DFT results

CaSc2Se4 (I422), on the lattice of CaAl2Se4 / DFT-PBEsol (remark: without LO-TO splitting) / highest optical phonon frequency at Γ: 373 cm⁻¹
anatase (TiO₂) / GFN1-xTB (tight binding) / V/N: 10.2 Å^3/atom [observed: volume 11.17 Å³/atom (diffraction)]